r2SCAN run on Zr11Ir4Zn9 (Cmmm) finished: heat of formation = -0.53 eV atom⁻¹
r2SCAN+U run on NaCo₂(SeO₄)₂(OH)·H₂O (Cm) finished: Néel point = 5.6 K, magnetic ordering temperature in the mean-field approximation = 11 K, ΘCW = -13 K, magnon energy bandwidth = 1.9 meV, highest magnon speed = 0.85 km s⁻¹, min. magnon speed = 0.24 km s⁻¹
r2SCAN run on Ca₂Pd₃Ag (R-3m) (remark: metallic, and in good metals electrons carry most of the heat) finished: electronic thermal conductivity from the Wiedemann–Franz law at 300 K = 72 W/m-K, ratio of bulk modulus to shear modulus = 2.53, longitudinal sound velocity = 4.45 km s⁻¹, transverse wave speed cT = 2.27 km s⁻¹, Debye-averaged speed of sound = 2.54 km s⁻¹, θD = 281 K, minimum lattice contribution to the thermal conductivity = 0.69 W/m-K
r2SCAN+rVV10 run on Tl2CuI3 (Pnnm) finished: c-axis hole mass mh,c = 2.7 m₀, mh* (∥ b) = 3.4 m₀, mh* (∥ a) = 3.9 m₀
r2SCAN+rVV10 run on C₂H₈CuMoN₂O₄ (P2₁/c) finished: mh* (∥ b) = 24 m₀, hole eff. mass (6° from a) = 35 m₀
r2SCAN+rVV10 run on 6R-TaS2 (R3m) finished: average Ta Bader charge = 1.91 e, average S Bader charge = -0.95 e
r2SCAN run on BaRhIn (C2/m) finished: shear modulus G = 16.7 GPa, Young's modulus = 43.3 GPa, Poisson ratio = 0.30, theoretical density = 6.90 g/cc, hydrostatic bulk modulus = 35.4 GPa, universal anisotropic index = 1.6
r2SCAN + SOC run on C₈H₇Br₃N₂O₃ (P-1) finished: r2SCAN band gap with spin-orbit coupling = 3.34 eV
GW (G₀W₀@r2SCAN) run on perovskite LaZrO₂N finished: calculated minimum vertical gap between the valence and conduction bands = 3.07 eV, renormalisation factor Z at the valence-band maximum = 0.76, spectral weight of the quasiparticle peak at the CBM = 0.81, calculated Eg^SOC = 3.07 eV, calculated minimum vertical band gap in the presence of SOC = 3.07 eV; vs experiment: band gap 2.8 eV
r2SCAN run on MgZnHfO4 (Imma) finished: E_coh (SOC) = 5.82 eV atom⁻¹
r2SCAN run on Y₂P (Pnma) finished: reflectance dip wavelength = 520 nm, reflectivity at the bottom of the spectral dip = 33 %
r2SCAN run on Hf₈N₅ (P-4m2) finished: cell volume per atom = 14.2 A^3/atom